With GW (G0W0 from PBE), we obtain for ordered Ga0.5Al0.5P0.25As0.75 (P-4m2, #115) (+1% biaxial strain in the (001) plane) a calculated band-gap energy of 1.74 eV. With PBE, we obtain for bct tin (I4/mmm, #139) a calculated density of 7.091 g/cm3, a mean nearest-neighbour distance of 3.322 Å, a unit-cell edge length a of 3.631 Å, a c-axis length of 4.217 Å and an average of the 12 shortest interatomic distances from the Sn site of 3.425 Å. In experiments on it, a = 3.182, c = 5.831 Å (diffraction). In experiments on Sn (phase not stated), the density is 7.3 g/cm³ (293 K, higher of two allotrope values). With PBEsol, we obtain for a 2D sheet of In5SbSe9 (on the lattice of Bi5SbSe9) an E_vac − E_CBM of 5.16 eV. Calculations on ScSbO4 (I-4) with revPBE+D3(BJ)-ATM (remark: without LO-TO splitting) yield a highest Γ-point phonon frequency of 830 cm-1. Calculations on Co (Im-3m) with PBE yield a calculated density of 8.861 g/cm3, a mean nearest-neighbour distance of 2.430 Å, a unit-cell edge length a of 2.806 Å and an average of the 8 shortest interatomic distances from the Co site of 2.430 Å. Experiment gives it a = 2.82 Å (bcc). Experiment gives Co (α) a density of 8.9 g/cm³ (293 K). Calculations on W3Mo2Si10 (C2/m) with r2SCAN yield a N(E) within ~0.4 eV of E_F of 0.098 states/eV per atom. With PBE, we obtain for Cd5Hg3S7Se (R3m) a unit-cell edge length a of 4.236 Å, a c-axis length of 83.03 Å, a calculated density of 5.664 g/cm3 and a mean nearest-neighbour distance of 2.585 Å. With r2SCAN, we obtain for Sn2AlLiP4 (I-4, #82) a calculated minimum vertical band gap of 1.497 eV. Calculations on HfAl2BaO6 (Imm2, #44) with PBE yield a hole eff. mass (directional harmonic avg.) of 1.181 m0. With LDA, we obtain for titania (P4_2/nmc, #137) a calculated band-gap energy of 2.36 eV. Experiment gives TiO2 (phase not stated) a band gap of 3.0 eV (bulk). Calculations on Sc3CoBC3 (Cm) (+0.75% uniaxial strain along [100]) with PET-OMat-S (machine-learned potential) yield an E_strain of 0.481 meV/atom and a σ (uniaxial, tension positive) of 1.812 GPa. Calculations on sodium arsenide (Fm-3m, #225) (-0.5% uniaxial strain along [110]) with SevenNet-0+D3(BJ) (machine-learned potential) (remark: without LO-TO splitting) yield a highest Γ-point phonon frequency of 186 cm-1.